First-principles data

A-type scandia by CHGNet 0.3.0 (machine-learned potential) -> average volume per atom 11 Å³/atom; vs experiment: Sc2O3 (Ia-3): volume = 11.96 Å³/atom (diffraction)